First-principles data

aluminum(III) oxide (space group R3m, no. 160) ((0001) in-plane biaxial strain of +3%) was studied in r2SCAN, where its lattice constant a equals 3.092 Å, its lattice constant c equals 17.05 Å, its density equals 3.596 g/cm³, its mean distance to the nearest neighbour equals 1.882 Å, its shortest distance from Al to its first shell of neighbours equals 1.786 Å and its longest distance from Al to its first shell of neighbours equals 2.023 Å. When unstrained Al2O3 (phase not stated) is measured, the density is 3.98 g/cm³ (single crystal, whisker). Within r2SCAN, ordered Ga0.4Al0.6N (space group R3m, no. 160) ((0001) in-plane biaxial strain of -2.4%) is found to have a lattice constant a of 3.052 Å, a lattice constant c of 38.67 Å, a density of 4.637 g/cm³, a mean distance to the nearest neighbour of 1.879 Å, a shortest distance from N to its first shell of neighbours of 1.870 Å and a longest distance from N to its first shell of neighbours of 1.952 Å. Within r2SCAN, AlGaHgS3Se (space group P1, no. 1) ((010) in-plane biaxial strain of -3%) is found to have a lattice constant a of 5.453 Å, a lattice constant b of 5.814 Å, a lattice constant c of 6.283 Å, a density of 4.911 g/cm³, a mean distance to the nearest neighbour of 2.315 Å and a shortest distance from Hg to its first shell of neighbours of 2.547 Å. Within r2SCAN, ZrBaAsPO8 (space group Cm, no. 8) ((001) in-plane biaxial strain of -0.8%) is found to have a lattice constant a of 8.511 Å, a lattice constant b of 5.421 Å, a lattice constant c of 7.999 Å, a density of 4.170 g/cm³, a mean distance to the nearest neighbour of 1.737 Å and a shortest distance from Zr to its first shell of neighbours of 2.032 Å. sulfur(VI) oxide (space group P21/c, no. 14) ((010) in-plane biaxial strain of +2%) was studied in r2SCAN+D3(BJ), where its lattice constant a equals 6.217 Å, its lattice constant b equals 4.036 Å, its lattice constant c equals 9.133 Å, its density equals 2.468 g/cm³, its mean distance to the nearest neighbour equals 1.463 Å and its shortest distance from O to its first shell of neighbours equals 1.408 Å. When SO3 (P21/c) is measured, a = 6.2, b = 4.06, c = 9.31 Å (X-ray diffraction, on the paper's own axes). When unstrained SO3 (asbestos-like form, P21/c) is measured, the density is 2.42 g/cm³. Within r2SCAN, GaFe3Si2 (space group P6/mmm, no. 191) ((0001) in-plane biaxial strain of -1.6%) is found to have a lattice constant a of 4.837 Å, a lattice constant c of 3.895 Å, a density of 6.174 g/cm³, a mean distance to the nearest neighbour of 2.400 Å, a shortest distance from Si to its first shell of neighbours of 2.396 Å and a longest distance from Si to its first shell of neighbours of 2.396 Å. Within r2SCAN, KSbS2 (space group C2/c, no. 15) is found to have a lattice constant a of 8.861 Å, a lattice constant b of 9.200 Å, a lattice constant c of 6.904 Å, a density of 3.129 g/cm³, a mean distance to the nearest neighbour of 2.635 Å and a β of the conventional cell of 121.9 °. Experimentally, KSbS2 (C2/c) has a = 8.75, b = 8.98, c = 6.84 Å (on the paper's own axes) and a density of 3.26 g/cm³ (monoclinic, X-ray density). ordered InP0.4As0.4Sb0.2 (space group R3m, no. 160) was studied in r2SCAN, where its lattice constant a equals 4.323 Å, its lattice constant c equals 53.10 Å, its density equals 5.260 g/cm³ and its mean distance to the nearest neighbour equals 2.615 Å. ordered ZrS0.5Se0.5Te (space group P3m1, no. 156) (pressurized to 1.5 GPa) was studied in r2SCAN+D3(BJ), where its lattice constant a equals 3.818 Å, its lattice constant c equals 12.50 Å, its density equals 5.776 g/cm³, its mean distance to the nearest neighbour equals 2.705 Å, its shortest distance from Te to its first shell of neighbours equals 2.892 Å and its longest distance from Te to its first shell of neighbours equals 2.902 Å. Within r2SCAN, ordered Ga2.5Al0.5N2P (space group P3m1, no. 156) is found to have a lattice constant a of 3.381 Å, a lattice constant c of 16.85 Å, a density of 4.913 g/cm³ and a mean distance to the nearest neighbour of 2.014 Å. HfBaAs2O8 (space group P-3, no. 147) was studied in HSE06, where its lattice constant a equals 5.371 Å, its density equals 5.151 g/cm³ and its mean distance to the nearest neighbour equals 1.819 Å. Within r2SCAN, CuAg2Mg (space group I4/mmm, no. 139) ((110) in-plane biaxial strain of +2.4%) is found to have a lattice constant a of 4.070 Å, a lattice constant c of 7.943 Å, a density of 7.668 g/cm³, a mean distance to the nearest neighbour of 2.816 Å, a shortest distance from Mg to its first shell of neighbours of 2.816 Å and a longest distance from Mg to its first shell of neighbours of 2.939 Å. Ga4PAs2Sb (space group I-4) was studied in r2SCAN, where its lattice constant a equals 5.730 Å, its lattice constant c equals 11.45 Å, its density equals 5.139 g/cm³ and its mean distance to the nearest neighbour equals 2.439 Å. GeSSe (space group Cc, no. 9) was studied in r2SCAN, where its lattice constant a equals 8.224 Å, its lattice constant b equals 8.286 Å, its lattice constant c equals 6.094 Å, its density equals 3.868 g/cm³, its mean distance to the nearest neighbour equals 2.277 Å and its β of the conventional cell equals 130.6 °. Experimentally, GeSSe (β) has a density of 3.6 g/cm³ (phase obtained by shock compression). VB3 (space group C2/m, no. 12) was studied in r2SCAN, where its lattice constant a equals 7.588 Å, its lattice constant b equals 2.941 Å, its lattice constant c equals 5.890 Å, its density equals 4.492 g/cm³, its mean distance to the nearest neighbour equals 1.843 Å and its β of the conventional cell equals 110.3 °. Within PBEsol, AgCd2Fe (space group P4/mmm, no. 123) ((001) in-plane biaxial strain of +1%) is found to have a lattice constant a of 2.896 Å, a lattice constant c of 7.966 Å, a density of 9.657 g/cm³, a mean distance to the nearest neighbour of 2.804 Å, a shortest distance from Ag to its first shell of neighbours of 2.896 Å and a longest distance from Ag to its first shell of neighbours of 2.942 Å.